| formula | symmetry | case | method | remark | result | measured |
|---|---|---|---|---|---|---|
| HfTaSe4 | - | two-dimensional crystal, +3% in-plane biaxial strain | GGA-PBE | - | mean density of states in a window of roughly ±0.2 eV centred on EF 0.441 states/eV per atom; elastic strain energy 18.15 meV/atom; mean in-plane stress (σxx + σyy)/2 (negative in compression) 2.355 N/m | - |
| GaAlPSb | Pmm2, #25 | - | r²SCAN | - | theoretical energy band gap 0.60 eV | - |
| Pt2HgSe3 | P-3m1, #164 | - | MACE-MPA-0 (machine-learned potential) | - | average volume per atom 22.6 A^3/atom | Pt2HgSe3 (C2/m): volume 23.82 Å³/atom (diffraction) |
| bcc metallic silver | - | - | PBE+rVV10L | - | average Fermi velocity 13.64 10⁵ m/s | - |
| Pt2NiAg2Cu7 | Pmm2, #25 | - | AM05 | doubtful: it includes the strain energy of another functional's geometry | formation energy from the elements -0.01 eV atom⁻¹ | - |
| InN | F-43m | - | GGA-PBE | - | average volume per atom 16.1 A^3/atom | InN (P63mc): volume 15.39 Å³/atom (diffraction) |
| ScInAlN3 | Imm2 | +1.6% uniaxial strain along [001] | SevenNet-l3i5+D3(BJ) (machine-learned potential) | - | average volume per atom 10.9 A^3/atom | - |
| YSc6InN8 | Pmm2, #25 | under biaxial strain of +0.75% in the (001) plane | MACE-MPA-0 (machine-learned potential) | - | average volume per atom 12.2 A^3/atom | - |
| GaInAsSb | Pmm2 | +6.75% shear strain between [100] and [010] | r²SCAN | - | elastic strain energy 8.445 meV/atom; tangential stress 1.411 GPa | - |
| Cu2CoSnS4 | Fmm2 | +2% uniaxial strain along [010] | GGA-PBEsol | - | longest center-to-vertex distance in the Co coordination polyhedron 2.213 angstrom; average strain perpendicular to the loading direction -0.696 % | - |
| TaWO5 | Amm2, #38 | under biaxial strain of +4.5% in the (100) plane | PET-OMAD-S (machine-learned potential) | - | elastic strain energy 81.23 meV/atom; mean in-plane stress σ∥ (positive = tensile) 19.02 GPa | - |
| KYTi2O6 | P4/mmm, #123 | - | LDA | doubtful: it includes the strain energy of another functional's geometry | formation energy from the elements -3.36 eV atom⁻¹ | - |
| Cs3Cl2I | P-6m2, #187 | - | LDA | doubtful: it includes the strain energy of another functional's geometry | formation energy from the elements -2.00 eV atom⁻¹ | - |
| LaInO3 (lanthanum indium oxide) | R-3c, #167 | +2% strain applied along the [0001] axis | GGA-PBEsol | - | average volume per atom 14.1 A^3/atom | unstrained LaInO3 (Pnma): volume 13.97 Å³/atom (295 K, diffraction) |
| B-divanadium pentoxide | - | - | BLYP | - | theoretical lowest direct band-gap energy E_dir 1.432 eV | V2O5 (Pmmn): smallest direct gap 2.3 eV (powder, diffuse reflectance) |
| ordered Zr0.25Ti0.75Si | Pm, #6 | - | LDA | - | mean density of states in a window of roughly ±0.2 eV centred on EF 0.293 states/eV per atom | - |